DFT results

(NS2Cl4)2(SO4) (P1) was studied in r2SCAN+D4, where its volume equals 21.7 Å3/atom.
Fe2NiPt (P4/mmm) was studied in r²SCAN, where its volume equals 12.6 Å3/atom.
Li2ScCu2Al (P3m1) was studied in GGA-PBE, where its volume equals 15.7 Å3/atom.
CsMnCl4 (R-3) was studied in r2SCAN+U, where its volume equals 30.4 Å3/atom.
LiScPdIn (F-43m) was studied in GGA-PBE, where its volume equals 17.8 Å3/atom.
Within r²SCAN, Y3IrAl5 (P-62m) is found to have a volume of 20.5 Å3/atom.
Within r2SCAN+rVV10, YBiO2Br2 (P4mm) is found to have a volume of 20.4 Å3/atom.
BeMnSiO4 (I-4) was studied in GGA-PBE, where its volume equals 10.9 Å3/atom.
Within r²SCAN, K2Pd3S4 (Fmmm) is found to have a volume of 23.6 Å3/atom.
CrTaO4 (P21/c) was studied in r2SCAN+U, where its volume equals 10.9 Å3/atom.
CdCr2O7 (R-3c) was studied in r2SCAN+U, where its volume equals 18.0 Å3/atom.
Li2NiGeO4 (Imma) was studied in r²SCAN, where its volume equals 8.6 Å3/atom.
Within r²SCAN, KAg3S2 (P-3m1) is found to have a volume of 27.4 Å3/atom.
Within r²SCAN, NaAg(CN)2 (P63/mmc) is found to have a volume of 17.2 Å3/atom. As measured, NaAg(CN)2 (C2/c) has a volume of 17.61 Å³/atom (diffraction).
KLiSiF6 (Cmc21) was studied in r²SCAN, where its volume equals 12.3 Å3/atom.
TlHgF3 (Pm-3m) was studied in HSE, where its volume equals 19.0 Å3/atom.